First-principles data

When Ir₃BiS₆ [P-31c, #163] is calculated with r2SCAN, the bulk modulus is 77 GPa. We ran r2SCAN+rVV10 on NF₃ (nitrogen trifluoride) [P6₃, #173] and found that its bulk modulus is 7 GPa. When CaGeN₂ [R-3m, #166] is calculated with r2SCAN+rVV10, the bulk modulus is 181 GPa. In the lab, ScAl3 (L12 ordered cubic, Pm-3m) shows a bulk modulus of 91.5 GPa (298 K). We ran r2SCAN on ScAl₃ (scandium trialuminide) [I4/mmm, #139] and found that its bulk modulus is 91 GPa. When MgZnGe2As4 [Pc] is calculated with r2SCAN+rVV10, the bulk modulus is 66 GPa. When W₂NbCuTe₆ [Cmc2₁, #36] is calculated with r2SCAN, the bulk modulus is 56 GPa. When Ba3CdCo2O6 [Pnma] is calculated with r2SCAN+U, the bulk modulus is 92 GPa. We ran r2SCAN on Bi₃Pt₂PdIr₆Hf₆Sc₃Sb₆ [Imm2, #44] and found that its bulk modulus is 143 GPa. We ran r2SCAN+rVV10 on CuSbTe₂ (copper antimony ditelluride) [P3m1, #156] and found that its bulk modulus is 57 GPa. We ran r2SCAN+rVV10 on Ta₁₀Sb₅As₂Te [Pm, #6] and found that its bulk modulus is 122 GPa. When Cd₇Sr₆K₂Ge₃₉ [R3, #146] is calculated with r2SCAN+rVV10, the bulk modulus is 55 GPa. When Pb₂PtNi [P-3m1, #164] is calculated with r2SCAN, the bulk modulus is 105 GPa.